Calculated properties

- CsNaSe (P-6m2): vdW-DF-cx (remark: without LO-TO splitting) highest phonon wavenumber at q = 0 (without LO–TO splitting) 216 cm⁻¹
- Ir3Zn (Cmmm, #65): PET-MAD-S 1.6 (machine-learned potential) bulk modulus B 247 GPa
- Ba3N2OZn (P4/mmm, #123): r2SCAN (remark: without LO-TO splitting) highest phonon wavenumber at q = 0 (without LO–TO splitting) 650 cm⁻¹
- MgP2Zn2 (P-3m1, #164): r2SCAN electron effective mass m* 0.23 mₑ
- AuGaS2 (Cc, #9): PBEsol calculated band gap E_g 1.02 eV
- HfAlS (P4/nmm): PBEsol electronic density of states near the Fermi level (within about 0.2 eV) 0.328 states/eV per atom, isotropically averaged Drude plasma energy 4.417 eV, in-plane Drude plasma frequency 5.297 eV, c-axis Drude plasma frequency 1.551 eV, product of resistivity and electron mean free path, averaged over directions 18.16 10⁻¹⁶ Ω m², ρλ perpendicular to the c-axis 13.26 10⁻¹⁶ Ω m²
- AgInMgSn (P3m1, #156): SOGGA volume per atom 23.7 Å^3/atom
- GaSiTi6 (P-6m2, #187): WC calculated band gap E_g 0.00 eV
- CoMnNiZn (F-43m, #216): r2SCAN+rVV10 magnetic moment 1.20 μB per atom
- ordered In0.5Al0.25Ga0.25Se (P1, #1), +0.8% (001) biaxial strain: r2SCAN (remark: without LO-TO splitting) highest phonon wavenumber at q = 0 (without LO–TO splitting) 379 cm⁻¹
- BaMgBiBr (R-3m): r2SCAN+SOC m_h* (harmonic average over directions) 0.248 mₑ
- 1T-PdSe2, under uniaxial strain of -1% in the [0001] direction: MACE-MPA-0 (machine-learned potential) volume per atom 20.3 Å^3/atom [experiment: unstrained PdSe2 (Pbca): volume = 21.20 Å³/atom (diffraction)]
- HgPb2S6Sn3 (Cm, #8): r2SCAN electron effective mass m* 0.25 mₑ
- AuCa2Pt3 (R-3m, #166): r2SCAN calculated band gap E_g 0.00 eV
- Co3Ni2Ru (P3m1, #156): LAK calculated band gap E_g 0.00 eV
- BiINa2O6 (Fm-3m, #225): LDA (remark: without LO-TO splitting) highest phonon wavenumber at q = 0 (without LO–TO splitting) 661 cm⁻¹
- ordered Ga1.5Al1.5NAs2 (P3m1, #156): r2SCAN theoretical density 4.557 g/cm3, mean distance to the closest neighbouring atom 2.201 Å, unit-cell parameter a 3.761 Å, cell parameter along the c axis 18.38 Å, mean distance between the Ga site and its first-shell neighbors 2.257 Å
- Mn2PtSn (F-43m, #216): PET-OMat-S (machine-learned potential) (remark: not the ground state) frequency of the lowest Γ-point optical mode (negative values denote imaginary frequencies) 114.8 cm⁻¹
- H6IrNaZn (F-43m, #216): SCAN (remark: doubtful) electron effective mass m* 0.67 mₑ
- Sc2SiTe (R-3m, #166), -1% (10-10) biaxial strain: HSE06 volume per atom 22.7 Å^3/atom
- AgNaRb2Se4Ti (C222, #21): rMS-RPBEl calculated band gap E_g 1.76 eV
- AlH5K2 (P4/mmm, #123): PBEsol (remark: without LO-TO splitting) highest phonon wavenumber at q = 0 (without LO–TO splitting) 1513 cm⁻¹
- F6InLiRb2 (Fm-3m, #225): PBEsol static dielectric constant κ 8.8
- Ba3GeN (Pm-3m, #221): PET-OMAD-S (machine-learned potential) volume per atom 31.7 Å^3/atom